Computed values

When the (100) face of barium metaniobate (BaNb₂O₆) [Pbam, no. 55] (slab thickness = 12.1 Å) is calculated with HSEsol, the calculated minimum direct energy gap is 4.483 eV. When bulk BaNb2O6 (C2221) is measured, the band gap is 3.84 eV (powder, diffuse reflectance).
We ran r2SCAN+SOC on C₃HfNV₂Zr [P2/m, no. 10] (remark: doubtful: it includes the strain energy of another functional's geometry) and found that its mixing enthalpy with respect to R3̄m Hf₂V₂C₃N and R3̄m Zr₂V₂C₃N is 1.304 meV/atom.
When Ca3Ag2Zn7 [R-3m] is calculated with DFT-r2SCAN, the average volume per atom is 18.9 Å^3/atom.
We ran DFT-r2SCAN on an AgLa₃Pd₂(112̄0) slab [R3̄c, no. 167] (slab thickness = 11.5 Å) and found that its average nearest-neighbor distance is 2.850 Å, its extent of the slab's atomic coordinates along the surface normal is 10.24 Å and its minimum interatomic distance is 2.743 Å.
When an Ag₅Al₃(112̄0) slab [R3m, no. 160] (slab thickness = 4.4 Å) is calculated with DFT-PBEsol (remark: doubtful: this method may have relaxed the cell to another structure than the given one), the work function is 4.37 eV.
When HfZr3NbN5 [I4mm] is calculated with PET-OMAD-S (machine-learned potential), the Hill-averaged shear modulus GH is 141.0 GPa, the E_VRH is 357.7 GPa, the elastic modulus C11 is 429.6 GPa, the elastic modulus C12 is 225.9 GPa, the elastic modulus C13 is 119.3 GPa and the elastic modulus C33 is 528.2 GPa.
We ran r2SCAN+rVV10 on Ru substituting for W in 2H-WTe2 [P63/mmc] (12.5% Ru) and found that its calculated largest Eg near the Fermi energy is 0.380 eV and its calculated gap between the highest occupied and lowest unoccupied levels is 0.380 eV. Experimentally, WTe2 (1T', 6-layer polytype) has a band gap of 0.06 eV (quantum spin Hall monolayer on bilayer graphene/6H-SiC, ARPES).
When the P_Te defect in Se₂TeY₂ [Immm, no. 71] (1 out of 7) is calculated with vdW-DF-C09, the total spin moment per cell is 1 Bohr magnetons and the highest spin moment of any atom is 0.664 Bohr magnetons.
When ordered Ge₀.₇₅Si₀.₂₅ [I4̄2d, no. 122] is calculated with r2SCAN+D3(BJ), the enthalpy of formation is 0.01 eV per atom.
When the (010) surface of RuSbAs [P21/c] (6.4 Å film) is calculated with MACE-MPA-0 (machine-learned potential), the E_surf is 1.04 J m-2.
When the neutral V_Pt defect in PtSi₄TiZr₂ [Pm, no. 6] (32-atom supercell, elemental reference states) is calculated with SevenNet-l3i5 (machine-learned potential), the E_form is 2.39 eV.
We ran r2SCAN+rVV10 on LaSc₆Y [P6̄m2, no. 187] and found that its density of electronic states g(E) within roughly 0.4 eV on either side of the Fermi level is 1.591 states/eV per atom.
We ran DFT-PBEsol on the Al_In defect in B₄InP₅ [Imm2, no. 44] (1 out of 5) (remark: doubtful: it relaxed to a cell whose proportions differ from the given one's by over 8%) and found that its density of electronic states g(E) within roughly 0.4 eV on either side of the Fermi level is 0.086 states/eV per atom.
When AsNb₃Te₃ [P6₃/m, no. 176] is calculated with MGGAC, the density of electronic states g(E) within roughly 0.4 eV on either side of the Fermi level is 0.407 states/eV per atom.
We ran MACE-MPA-0 (machine-learned potential) on Ta4CN [C2/m] (remark: without LO-TO splitting) and found that its highest-frequency Γ mode without LO–TO splitting is 552 cm-1.
When the neutral Mn_As defect in AsCsMn [P4/nmm, no. 129] (cell size N_atoms = 24) is calculated with DFT-r2SCAN, the electron spin polarization in an energy window around EF is -4.80 %, the total spin moment per cell is 5.972 Bohr magnetons and the highest spin moment of any atom is 4.467 Bohr magnetons.